Computed values

[GW (G0W0 from HSE06)] 1T-SnSe2 (space group P-3m1), +2.25% uniaxial strain along [1-100] (remark: doubtful: the step to a band edge, which was taken from another method's bands, may not hold here): theoretical band-gap energy = 1.4 eV; vs experimental value: unstrained SnSe2 (P-3m1): band gap 1.02 eV
[DFT (r2SCAN)] MgAl2O4 spinel (space group Fd-3m), -1.6% biaxial strain in the (111) plane: atomic volume = 9 Å³/atom; vs experimental value: unstrained MgAl2O4 (Fd-3m): volume 9.45 Å³/atom (diffraction)
[PET-MAD-S 1.6 (machine-learned potential)] ordered In0.5Al1.5NAs (space group P3m1), under an applied pressure of 20 GPa (remark: without LO-TO splitting): maximum zone-center phonon frequency (no LO-TO splitting) = 816 1/cm
[optB88-vdW] Ba4ZnIn (space group P4/mmm), at the lattice parameters of Sr4ZnIn: DOS near EF (about ±0.2 eV) = 0.875 states/eV per atom
[HISS] AlIn3Te4 (space group I422): direction-averaged hole mass mh (harmonic mean) = 0.257 m₀
[DFT (PBEsol)] Zn6S2TeSe3 (space group P1) (remark: without LO-TO splitting): maximum zone-center phonon frequency (no LO-TO splitting) = 311 1/cm
[TPSS] Mg2PdNi (space group P4/mmm): atomic volume = 15 Å³/atom
[AM05] VPd2Al (space group Fm-3m), at the lattice parameters of VNi2Al: DOS near EF (about ±0.2 eV) = 1.018 states/eV per atom, average vF = 2.745 10⁵ m/s, maximum site-projected spin moment = 0.000 Bohr magnetons
[BEEF-vdW] NiNbVO6 (space group P1): maximum site-projected spin moment = 1.582 Bohr magnetons
[DFT (r2SCAN)] Au3Zn (space group P-6m2): formation energy per atom = -0.1 eV atom⁻¹
[DFT (PBEsol)] Ga6P5As (space group Pmm2): atomic volume = 21 Å³/atom
[DFT (r2SCAN)] MoAl (space group Cm), at the lattice parameters of VAl: ⟨dNN⟩ = 2.625 Å, Mo-site bond distance averaged over the first neighbor shell = 2.753 Å
[DFT (PBEsol)] Zr2Pd2AlSb (space group I-42d): formation energy per atom = -0.8 eV atom⁻¹
[PET-OMat-S (machine-learned potential)] MgCd3S2Se2 (space group R3m), -1% biaxial strain in the (0001) plane: lowest zone-center optical phonon frequency (negative if imaginary) = 46.94 1/cm
[DFT (PBEsol)] La3Y2Si2O12 (space group C2/m): bulk modulus K = 157 GPa
[DFT (r2SCAN)] B2AsSb (space group R3m), at the lattice parameters of B2PSb: ⟨dNN⟩ = 2.084 Å, average distance from the As site to its 4 nearest neighbors = 2.085 Å
[DFT (r2SCAN)] ZrTeS4 (space group P2/m), +1.8% [100]/[010] shear strain: theoretical minimum direct band gap = 1.276 eV
[DFT (PBEsol)] ordered BeZnTe0.5Se1.5 (space group Pm): average high-frequency dielectric constant = 7.147, orientationally averaged refractive index in the long-wavelength limit = 2.673
[MACE-MPA-0 (machine-learned potential)] Li2HgGeS2Te2 (space group Fmm2) (remark: without LO-TO splitting): maximum zone-center phonon frequency (no LO-TO splitting) = 359 1/cm
[r2SCAN+SOC] MgLi2SnSe3Te (space group Cm): atomic volume = 27 Å³/atom
[DFT (r2SCAN)] B4PAsSb2 (space group Amm2), (010) in-plane biaxial strain of -0.75%: theoretical band-gap energy = 0.7 eV
[DFT (PBEsol)] Cu2ZnHfS4 (space group I-42m), +0.8% biaxial strain in the (001) plane (remark: doubtful): static k value = 11
[PET-OMat-S (machine-learned potential)] Al3NPAs (space group Imm2), -3% biaxial strain in the (001) plane, other dimensions held: strain energy = 24.11 meV per atom, average of the two in-plane principal stresses (tension taken as positive) = -7.698 GPa
[PET-OMat-S (machine-learned potential)] Ti3Zn2CuGa6 (space group C2/m): formation energy per atom = -0.4 eV atom⁻¹
[DFT (PBEsol)] Sc2Te2O6ClF (space group Pm): lowest zone-center optical phonon frequency (negative if imaginary) = 50.94 1/cm, average high-frequency dielectric constant = 3.803, orientationally averaged refractive index in the long-wavelength limit = 1.950
[hybrid DFT (HSE06)] LaTiZnGe2 (space group I-4m2): magnetization M = 0.2 Bohr magnetons per atom
[PBEsol+DMFT] corundum V2O3 (space group R-3c), -3% biaxial strain in the (10-10) plane, other dimensions held: largest local d moment surviving at long times in the paramagnet = 0.916 Bohr magnetons, largest unscreened (instantaneous) d-shell local moment = 1.825 Bohr magnetons, ratio of the quasiparticle effective mass to the band mass = 2.629
[DFT (PBEsol)] LaPd5Al2 (space group I4/mmm): single-crystal elastic constant C33 = 189.2 GPa, single-crystal elastic constant C44 = 57.51 GPa, VRH Poisson's ratio = 0.336, longitudinal acoustic velocity (polycrystalline average) = 4.723 km/s, S-wave velocity of the polycrystalline material = 2.345 km/s, θD from elastic constants = 310.2 K
[hybrid DFT (HSE06)] RbMgBiBr6 (space group P312), on the lattice of CsMgBiBr6 (remark: without LO-TO splitting): maximum zone-center phonon frequency (no LO-TO splitting) = 227 1/cm
[optB88-vdW] HfCuSn (space group P63mc): atomic volume = 19 Å³/atom
[DFT (r2SCAN)] FrK3Br4 (space group Cmmm): atomic volume = 40 Å³/atom
[mBEEF] hcp Co, uniaxial strain ∥ [1-100]: +1%: magnetization M = 1.7 Bohr magnetons per atom; vs experimental value: unstrained Co (P63/mmc): saturation moment per atom 1.72 μB (bulk)